[r2SCAN meta-GGA] orthorhombic CoNi3 in #59: calculated energy band gap = 0.00 eV
[HSE06 hybrid DFT] trigonal Cu2FeCrO4 in #164: calculated energy band gap = 1.75 eV
[r2SCAN meta-GGA] hexagonal Zr6RuIn2 in #189: calculated energy band gap = 0.00 eV
[GW (G0W0@r2SCAN)] orthorhombic Ba2Sc2O5 in #55: calculated energy band gap = 4.59 eV
[r2SCAN meta-GGA] orthorhombic Ba in #70: calculated energy band gap = 0.00 eV [expt.: Ba (Im-3m): band gap = 0 eV (a metal, no gap)]
[GW (G0W0@r2SCAN)] double perovskite Ba2CoMoO6: calculated energy band gap = 1.66 eV
[r2SCAN+rVV10] tetragonal PbAc2S4 in #122: calculated energy band gap = 2.57 eV
[HSE06 hybrid DFT] monoclinic BaAsSe3 in #14: calculated energy band gap = 2.42 eV
[HSE06 hybrid DFT] trigonal PbHgPaBr6 in #163: calculated energy band gap = 2.75 eV
[HSE06 hybrid DFT] C13H7F4N in Pc: calculated energy band gap = 3.09 eV
[r2SCAN meta-GGA] trigonal CsAgGeF6 in #149: calculated energy band gap = 3.58 eV
[r2SCAN meta-GGA] Cs2TlGaF6 in Fm-3m: calculated energy band gap = 5.43 eV
[HSE06 hybrid DFT] orthorhombic K3NaSe2 in #72: calculated energy band gap = 2.96 eV
[r2SCAN+U] tetragonal NdCdCr2O8 in #119 (remark: 4f levels left out): calculated energy band gap = 0.23 eV
[HSE06 hybrid DFT] monoclinic Sr3CaPu2N6 in #12: calculated energy band gap = 1.56 eV
[HSE06 hybrid DFT] orthorhombic Pu2Se3 in #62: calculated energy band gap = 0.45 eV
[HSE06 hybrid DFT] monoclinic Pb3Al2F12 in #14: calculated energy band gap = 6.65 eV
[r2SCAN+U+rVV10] monoclinic CsYCrCl6 in #5: calculated energy band gap = 1.72 eV
[HSE06 hybrid DFT] monoclinic C8H14O10 in #14: calculated energy band gap = 6.68 eV
[HSE06 hybrid DFT] cubic Cs2NaSmCl6 in #225 (remark: 4f levels left out): calculated energy band gap = 6.40 eV [expt.: Cs2NaSmCl6 (Fm-3m): optical gap = 4.71 eV (nanostructure, UV-vis absorption)]
[HSE06 hybrid DFT] monoclinic LiBiW2O8 in #13: calculated energy band gap = 3.34 eV
[HSE06 hybrid DFT] tetragonal Ra2HfSe2S2 in #139: calculated energy band gap = 1.49 eV
[r2SCAN meta-GGA] monoclinic Bi2(SO4)3 in #15: calculated energy band gap = 4.83 eV
[r2SCAN meta-GGA] orthorhombic Ti6Mn5Ga in #71: calculated energy band gap = 0.00 eV